formula & space group & observed & method & cell volume per atom [Å^3/atom] \\
\hline
InGa4NAs4 & Cm, monoclinic & - & r²SCAN & 20.9 \\
ordered Al0.6In0.4P0.4Sb0.6 & Imm2, orthorhombic & - & r²SCAN & 27.6 \\
Cs3AlGa2Bi3H3 & R3, rhombohedral & - & GGA-PBEsol & 29.1 \\
Ni3AuBi8 & R-3, rhombohedral & - & GGA-PBEsol & 23.8 \\
Ti3In2 & R-3m, rhombohedral & - & PET-OMat-S (machine-learned potential) & 19.1 \\
HfZr4Zn & P4/mmm, tetragonal & - & MACE-MPA-0 (machine-learned potential) & 21.6 \\
TiTa4Mn5 & P4/mmm, tetragonal & - & r²SCAN & 13.9 \\
K2ZrCl4Br2 & I4/m, tetragonal & - & GGA-PBEsol & 29.3 \\
Hf5TiN5 & C2/m, monoclinic & - & PET-OMAD-S (machine-learned potential) & 12.0 \\
ZrMn6Ge6 & P6/mmm, hexagonal & volume 14.27 Å³/atom (diffraction) & r²SCAN & 14.2 \\
ordered GeS0.5Se0.5 & P21/c, monoclinic & - & DFT-LDA & 20.9 \\
Li2TlCl3 & P-4m2, tetragonal & - & r²SCAN & 23.1 \\
N-phase NaNbO3 & - & volume 11.93 Å³/atom (84 K, diffraction) & GGA-PBEsol & 11.9 \\
ZrTaC & P2/m & - & HSEsol & 15.1 \\
ordered BaSe0.8Te0.2 & Immm, orthorhombic & - & MACE-MPA-0 (machine-learned potential) & 38.5 \\
MgPt3O8 & R-3m, rhombohedral & - & rVV10 & 12.2 \\